Calculated properties

ordered HgSe0.5S0.5 in P-4m2, m/n superlattice, m = 1, n = 1 / PBEsol / bulk modulus B_0: 55 GPa
AgCuCo2W2Ti2 in Pm, m/n superlattice, m = 1, n = 1 / EAM (force field) (remark: doubtful: it relaxed to a cell whose proportions differ from the given one's by over 8%) / bulk modulus B_0: 154 GPa
wurtzite InP in P63mc / r2SCAN / bulk modulus B_0: 68 GPa [observed: InP (zincblende, F-43m): bulk modulus = 71.1 GPa (ultrasonic)]
TaSi2 in Fddd / PET-OMat-S (machine-learned potential) / bulk modulus B_0: 179 GPa [observed: TaSi2 (P6422): bulk modulus = 192.5 GPa (295 K, resonant ultrasound spectroscopy)]
Al2Co2SiGe in P4/nmm, m/n superlattice, m = 2, n = 2 / PET-OMat-S (machine-learned potential) / bulk modulus B_0: 135 GPa
wurtzite CdSe / r2SCAN / bulk modulus B_0: 52 GPa [observed: bulk modulus = 53 GPa (wurtzite)]
Al2Rb2AsP in P2/c, m/n superlattice, m = 2, n = 2 / PET-OMat-S+D3(BJ) (machine-learned potential) / bulk modulus B_0: 31 GPa
BaCuSb in P63/mmc / PBEsol+D3(BJ) / bulk modulus B_0: 58 GPa
L21 AlNi2Ta / PBEsol / bulk modulus B_0: 210 GPa
RuFeLa2Ge2 in P-4m2, m/n superlattice, m = 1, n = 1 / PBEsol / bulk modulus B_0: 77 GPa
Co3PtZr2Si2Ge2 in Pm, m/n superlattice, m = 2, n = 2 / MACE-MPA-0 (machine-learned potential) / bulk modulus B_0: 178 GPa
GaNiSc in Imma / PBEsol / bulk modulus B_0: 129 GPa
NiCoTaSi3 in R3m / SevenNet-l3i5 (machine-learned potential) (remark: doubtful: it relaxed to a cell whose proportions differ from the given one's by over 8%) / bulk modulus B_0: 170 GPa
TaCoIr in Pmmm, 1 + 1 superlattice / PET-OMat-S (machine-learned potential) / bulk modulus B_0: 254 GPa
PtSiGe in P4/nmm, m/n superlattice, m = 1, n = 1 / PET-OMAD-S (machine-learned potential) / bulk modulus B_0: 131 GPa
PbNi2La in Pmma / PET-OMat-S (machine-learned potential) / bulk modulus B_0: 68 GPa